DFT results

We ran r2SCAN+D3(BJ)-ATM on CdNb<sub>2</sub>Zr in No. 131 and found that its formation energy is 0.1 eV atom⁻¹. We ran RPA@r2SCAN on Cr<sub>2</sub>V in No. 227 and found that its formation energy is 0.1 eV atom⁻¹. When ordered Ta<sub>0.5</sub>Nb<sub>0.5</sub>Al<sub>3</sub> in No. 123 (1 + 1 superlattice) is calculated with DFT (PBEsol), the volume is 16 Å3/atom. When SnPd<sub>4</sub>Ca<sub>2</sub>GeSi<sub>2</sub> in No. 99 (2 + 2 superlattice) is calculated with HISS, the volume is 19 Å3/atom. When AuLa<sub>2</sub>LiO<sub>2</sub>TeS in No. 6 (2 + 2 superlattice) is calculated with hybrid DFT (HSE06), the m<sub>h</sub>* (harmonic average over directions) is 0.511 m_e. Experiment gives TiS2 (P-3m1) a formation enthalpy of -400.8 kJ/mol (298.15 K). When spinel TiS<sub>2</sub> is calculated with DFT (PBEsol), the formation energy is -1.4 eV atom⁻¹. As measured, Cu2GeSe3 (Imm2) has a formation enthalpy of -173.9 kJ/mol (298 K, EMF). We ran DFT (PBEsol) on orthorhombic Cu<sub>2</sub>GeSe<sub>3</sub> in No. 44 and found that its formation energy is -0.2 eV atom⁻¹. Experiment gives TiB (Pnma) a formation enthalpy of -160 kJ/mol (298 K). We ran PET-OMAD-S (machine-learned potential) on Bf-TiB and found that its formation energy is -0.9 eV atom⁻¹. When anti-ThCr2Si2-type BiGd<sub>2</sub>O<sub>2</sub> is calculated with hybrid DFT (HSE06), the magnetization M is 2.8 Bohr magnetons per atom. In the lab, ZnS (P63mc) shows a C33 of 140.8 GPa, a C44 of 28.6 GPa and a Poisson's ratio of 0.31 (single crystal). In the lab, ZnS (sphalerite, F-43m) shows a longitudinal speed of sound of 5.38 km/s (isotropic polycrystalline average) and a transverse speed of sound of 2.56 km/s. In the lab, ZnS (zincblende, F-43m) shows a Debye temperature of 339 K (calorimetric, low-temperature limit). We ran WC on wurtzite ZnS in P63mc and found that its elastic stiffness c33 is 141.8 GPa, its elastic stiffness c44 is 29.33 GPa, its Poisson's ratio (Voigt–Reuss–Hill average) is 0.304, its polycrystalline P-wave velocity is 5.338 km/s, its transverse sound velocity v<sub>t</sub> of the polycrystalline aggregate is 2.832 km/s and its Debye temperature from elastic constants is 348.6 K. We ran MACE-MPA-0 (machine-learned potential) on Fe<sub>3</sub>MnHf<sub>4</sub> in No. 123 and found that its formation energy is -0.3 eV atom⁻¹. When RuWO4 in Cmmm (1 + 1 superlattice) is calculated with DFT (PBEsol), the volume is 11 Å3/atom. We ran DFT-LDA on Fe2CoAl4 in I4/mmm (remark: doubtful: the average over energy may be far from the value at the Fermi level itself, and can even change the other way) and found that its electronic density of states near the Fermi level (within about 0.4 eV) is 0.751 states/eV per atom. When CoMnN<sub>2</sub> in No. 115 (2 + 2 superlattice) is calculated with optB86b-vdW, the electronic density of states near the Fermi level (within about 0.4 eV) is 0.767 states/eV per atom. When UCaSi<sub>4</sub> in No. 51 (2 + 2 superlattice) is calculated with PET-OMat-S (machine-learned potential) (remark: not the ground state), the volume is 19 Å3/atom. Experiment gives CaO (Fm-3m) a = 4.81 Å (powder, X-ray diffraction) and a density of 3.4 g/cm³ (cubic, 293 K). When rock-salt CaO in Fm-3m is calculated with DFT (r2SCAN), the unit-cell parameter a is 4.809 angstrom, the theoretical density is 3.349 g/cm^3, the mean nearest-neighbour distance is 2.405 angstrom and the average distance between Ca and its 6 nearest neighbours is 2.405 angstrom. We ran hybrid DFT (HSE06) on Cu<sub>2</sub>MoTaTi<sub>2</sub> in No. 11 (2 + 2 superlattice) and found that its volume is 15 Å3/atom. We ran OFR2 on CrCoAl in I4mm and found that its electronic density of states near the Fermi level (within about 0.4 eV) is 0.928 states/eV per atom. When MnRu2Sb in P4/mmm is calculated with PBEsol+DMFT, the largest paramagnetic-state d-shell local moment at long times is 3.632 Bohr magnetons and the maximum instantaneous local moment of a d shell is 3.784 Bohr magnetons. We ran DFT (PBEsol) on Mo2Ni3Pt3 in R-3m (2 + 2 superlattice) and found that its formation energy is 0.0 eV atom⁻¹. As measured, CuInO2 (R-3m) has a volume of 13.60 Å³/atom (diffraction). We ran DFT (PBEsol) on delafossite CuInO2 in R-3m and found that its volume is 14 Å3/atom. When SnCrVC in No. 164 is calculated with PET-OMat-S (machine-learned potential), the bulk modulus B is 122 GPa. We ran DFT-LDA on a sheet of InGaSe2 (remark: doubtful) and found that its electron affinity χ is 4.3 eV. When Ru<sub>2</sub>MoTaSi<sub>2</sub> in No. 25 (1 + 1 superlattice) is calculated with PET-OMat-S (machine-learned potential), the bulk modulus B is 232 GPa.